Cs2Hg3S4 (space group Ibam), on the r2SCAN+rVV10 structure by QSGW => calculated least direct gap 3.82 eV; vs lab value: band gap = 2.81 eV (direct)
Li2WO4 (space group R-3) by r2SCAN0 => calculated least direct gap 8.07 eV
HfGeO4 (space group I41/a) by r2SCAN+rVV10 => calculated least direct gap 5.16 eV
monoclinic MnPS3 (space group C2/m, no. 12) by DFT-PBEsol => calculated least direct gap 1.03 eV; vs lab value: optical gap = 3.0 eV (monoclinic)
spinel MnFe2O4 (space group Fd-3m) by r2SCANh => calculated least direct gap 1.11 eV
cubic perovskite ZrBaO3, on the r2SCAN structure by PBE0 => calculated least direct gap 5.71 eV; vs lab value: smallest direct gap = 5.3 eV (cubic perovskite, Gamma-Gamma)
tetragonal CuBaTeF (space group P4/nmm, no. 129), on the r2SCAN structure by CAM-B3LYP => calculated least direct gap 4.54 eV; vs lab value: band gap = 2.3 eV
rhombohedral BiI3, on the r2SCAN+rVV10 structure by evGW0 => calculated least direct gap 3.73 eV; vs lab value: smallest direct gap = 1.96 eV (single crystal, spectroscopic ellipsometry)
AgSbO3 (space group Fd-3m) by B3LYP => calculated least direct gap 2.20 eV; vs lab value: band gap = 2.3 eV (powder, spectroscopic ellipsometry)
Tl3AsS4 fangite, on the r2SCAN+rVV10 structure by G0W0@r2SCAN => calculated least direct gap 2.63 eV; vs lab value: band gap = 1.8 eV
cubic Y2O3 (space group Ia-3), on the r2SCAN structure by DFT-HSE06 => calculated least direct gap 5.68 eV; vs lab value: band gap = 5.6 eV (approximate)
monoclinic Hg3Bi2S2Cl8 (space group C2/m, no. 12), on the r2SCAN+rVV10 structure by mBJ => calculated least direct gap 3.96 eV; vs lab value: band gap = 3.26 eV (optical measurement)